1. Mg$_2$SnO$_4$ in Pbam: r2SCAN meta-GGA formation energy from the elements -2.47 eV atom⁻¹
2. BaAuScTe$_3$ in Cmcm: r2SCAN meta-GGA formation energy from the elements -1.31 eV atom⁻¹
3. ordered Sr$_{0.5}$Ca$_{0.5}$TiO$_3$ in R3: r2SCAN meta-GGA formation energy from the elements -3.44 eV atom⁻¹
4. Cu$_4$Si in I4/m: r2SCAN meta-GGA formation energy from the elements -0.05 eV atom⁻¹
5. CoTi4N3 in P63/mmc: r2SCAN meta-GGA formation energy from the elements -1.47 eV atom⁻¹
6. wurtzite AlAs in P6$_3$mc: HSEsol formation energy from the elements -0.60 eV atom⁻¹ [experimental value: AlAs (zincblende, F-43m): formation enthalpy = -116.3 kJ/mol (300 K)]
7. ordered Ta$_{0.5}$Nb$_{0.5}$As in Imm2: r2SCAN+rVV10 formation energy from the elements -0.75 eV atom⁻¹
8. LiRu$_7$N in Cmc2$_1$: r2SCAN meta-GGA formation energy from the elements -0.07 eV atom⁻¹
9. NdOs$_3$IrSb$_{12}$ in R$\bar{3}$: r2SCAN meta-GGA formation energy from the elements -0.31 eV atom⁻¹
10. bixbyite-type Ti$_2$O$_3$: r2SCAN+U formation energy from the elements -3.15 eV atom⁻¹ [experimental value: Ti2O3 (R-3c): formation enthalpy = -1521 kJ/mol (298 K, Kubaschewski thermochemical tables)]
11. Zr$_5$AlSi$_2$N in C2/c: r2SCAN meta-GGA formation energy from the elements -1.04 eV atom⁻¹
12. MgBe3Ge4S8Cl8 in Cc: r2SCAN meta-GGA formation energy from the elements -1.07 eV atom⁻¹
13. SmVO$_4$ in P2$_1$/c: r2SCAN+U formation energy from the elements -3.16 eV atom⁻¹
14. Ag$_6$PbSnGe$_6$Si$_2$P$_{12}$ in Cm: r2SCAN meta-GGA formation energy from the elements -0.09 eV atom⁻¹
15. Mg$_2$CdZnSi$_3$As$_6$S in P1: r2SCANh formation energy from the elements -0.48 eV atom⁻¹
16. BaAcC$_4$ in C2/m: r2SCAN meta-GGA formation energy from the elements -0.17 eV atom⁻¹
17. TbGeO$_3$F in Cmc2$_1$: r2SCAN meta-GGA formation energy from the elements -2.89 eV atom⁻¹
18. Mo8B3 in P4: r2SCAN meta-GGA formation energy from the elements -0.15 eV atom⁻¹
19. Ir2Pt6BeSi3 in R3m: r2SCAN meta-GGA formation energy from the elements -0.72 eV atom⁻¹
20. Ti$_9$Sn$_4$O$_{26}$ in I4$_1$/amd: B3LYP formation energy from the elements -2.81 eV atom⁻¹
21. Ag$_3$VS$_4$ in P$\bar{4}$3m: r2SCAN+rVV10 formation energy from the elements -0.41 eV atom⁻¹
22. Ba$_2$PbBiO$_6$ in R$\bar{3}$: r2SCAN+rVV10 formation energy from the elements -2.04 eV atom⁻¹
23. ZnIn$_2$Ga$_2$As$_4$Te in Cm: r2SCAN+rVV10 formation energy from the elements -0.40 eV atom⁻¹
24. CrZr$_6$I$_{12}$ in R$\bar{3}$: r2SCAN meta-GGA formation energy from the elements -1.00 eV atom⁻¹